crystal & space group & case & functional & remark & result & experiment \\
\hline
Mn-Ga-Al compound Mn$_5$Ga$_2$Al & I4/mmm & (112) surface & DFT-r2SCAN & - & work function φ 4.2 eV & - \\
MgCd3Te4 & I-42m & (102) surface & r2SCAN+rVV10 & - & ionization potential 5.7 eV & - \\
ordered Ga$_{0.75}$Al$_{0.25}$Sb & P$\bar{4}$3m & H at an interstitial site & r2SCAN+rVV10, against HSE06's band edges & - & depth of the defect's deepest level from the nearer band edge 0.40 eV; defect donor level below the conduction band edge 0.66 eV; acceptor transition level relative to the valence band maximum 0.40 eV; formation energy of H_i⁺ at the VBM 1.63 eV & - \\
Ag24PdS7Br8 & P-1 & - & r2SCANh & - & calculated direct band gap 1.52 eV; bandgap calculated with spin–orbit coupling (SOC) 1.45 eV; theoretical density 6.52 g/cm³; ΔE vs. competing phases 102 meV per atom & - \\
As$_2$Se$_2$S & C2/m & - & r2SCAN+D4 & - & theoretical density 4.79 g/cm³; ΔE vs. competing phases 28 meV per atom & - \\
Sr$_{16}$Au$_2$Zr$_3$Ti$_{11}$O$_{48}$ & P1 & - & r2SCANh & - & formation enthalpy -3.2 eV per atom & - \\
ZrSn2 & Fddd & - & DFT-HSE06 & - & net magnetic moment μ 0.0 Bohr magnetons per atom & - \\
B2 MgAg (100) surface & - & - & RPBE & - & adsorption energy of atomic chlorine at the GGA-RPBE level -1.96 eV; RPBE E$_{ad}$(OH) -1.39 eV; RPBE adsorption energy of Cl relative to that of OH -0.57 eV & - \\
Ba2Fe2O5 & P63/mmc & - & r2SCAN+U & - & calculated direct band gap 1.87 eV & - \\
MgF2 & Pnma & - & r2SCAN+rVV10 & - & volume 11 A^3/atom & MgF2 (P42/mnm): volume = 10.88 Å³/atom (diffraction) \\
UHf$_{22}$SnO$_{24}$N$_{16}$ & P1 & - & r2SCANh & the magnetic order is undecided & highest magnetic moment on any atom 1.56 μ_B; μ_0M_s 0.03 T & - \\
barium silver indium telluride Ba$_2$AgInTe$_3$ & Cmce & - & DFT-HSE06 & - & calculated bandgap 0.7 eV & - \\